formula	symmetry	case	functional	remark	result	measured
A15 Ti3Ir	Pm-3n	-	RPBE	-	formation energy -0.56 eV/atom	-
half-Heusler ErPdBi	-	-	rVV10	-	isotropic shear modulus 34.3 GPa; isotropic Young's modulus 90.0 GPa; isotropic Poisson's ratio 0.312; elastic constant C11 121 GPa; elastic constant C12 59.0 GPa; elastic constant C13 59.0 GPa	Young's modulus 110 GPa (half-Heusler, polycrystal, PEM)
Na2CdSnS4	C2	on the r2SCAN+rVV10 structure	HSE	-	calculated least direct gap 2.97 eV	-
Ca2CuO3	Immm	-	B3LYP	-	spin moment of Cu 0.60 μB	ordered moment 0.09 μB (quasi one-dimensional corner-sharing Cu-O chain structure, single crystal, for Cu, zero-field muon spin relaxation)
CoP3	Im-3	-	HSE06+D3	-	formation energy -0.57 eV/atom	formation enthalpy -64 kcal/mol (298 K)
Y2Mo4O15	P2_1/c	-	r2SCAN+D4	-	lattice constant a 6.778 Å; lattice constant b 9.592 Å; lattice constant c 10.523 Å; cell angle β 105.48 degrees	a = 6.811, b = 9.583, c = 10.512 Å (monoclinic, single crystal, 293 K, single-crystal X-ray diffraction, on the paper's own axes)
cubic RuSe2	-	-	rVV10	-	lattice constant a 6.084 Å	a = 5.92 Å (C2 (pyrite type))
alpha-Mg3Bi2	-	-	HSEsol	-	formation energy -0.34 eV/atom	formation enthalpy -132 kJ/mol (298 K, Knudsen effusion mass spectrometry)
FeOCl	Pmmn	-	RPBE	it relaxed far from the starting structure	calculated least direct gap 0.62 eV	-
DyCuGe	P6_3mc	-	vdW-DF2	-	longitudinal speed of sound 4.01 km/s; transverse speed of sound 2.27 km/s; Debye temperature 272 K	-
Tl2BiP2S7	C2/c	-	HSEsol	-	calculated band gap 2.79 eV	-
Hf2InC MAX phase	P63/mmc	-	rev-vdW-DF2	-	formation energy -0.75 eV/atom	-
Cr2O3	R-3c	-	RPBE	-	electronic permittivity 9.22	electronic permittivity 6.5 (square of refractive index)
anatase TiO2	I41/amd	-	HSE	-	highest phonon at Γ with LO-TO splitting 883 cm⁻¹	-
CsYHgSe3	Cmcm	-	r²SCAN	-	formation energy -1.45 eV/atom	-
D03 Fe3Al	-	-	PBE0	-	volume 12.9 Å³/atom	-